Simulation summary

## Y2CoSi2 [C2/m]
DFT (PBE) results
enthalpy of formation: -0.78 eV/atom

## TiBiAl2O6 [P4/mmm]
MACE-MPA-0 (machine-learned potential) results
enthalpy of formation: -2.27 eV/atom

## Tl4CoO3 [C2/c]
PBE+U results
enthalpy of formation: -0.87 eV/atom

## Cs2PbSnF6 [P4/mmm]
SevenNet-0 (machine-learned potential) results
enthalpy of formation: -2.48 eV/atom

## YV3O6 [R3]
DFT (PBE) results
enthalpy of formation: -2.52 eV/atom

## HfZrSi4 [P2/c]
MACE-MPA-0 (machine-learned potential) results
enthalpy of formation: -0.50 eV/atom

## Cu2ZnTiS4 [I-4]
PET-OMat-S (machine-learned potential) results
enthalpy of formation: -0.75 eV/atom

## SrTiO3 [P6_3/mmc]
SevenNet-0 (machine-learned potential) results
enthalpy of formation: -3.15 eV/atom
observed: SrTiO3 (perovskite, Pm-3m): formation enthalpy = -1653 kJ/mol (galvanic cell measurements)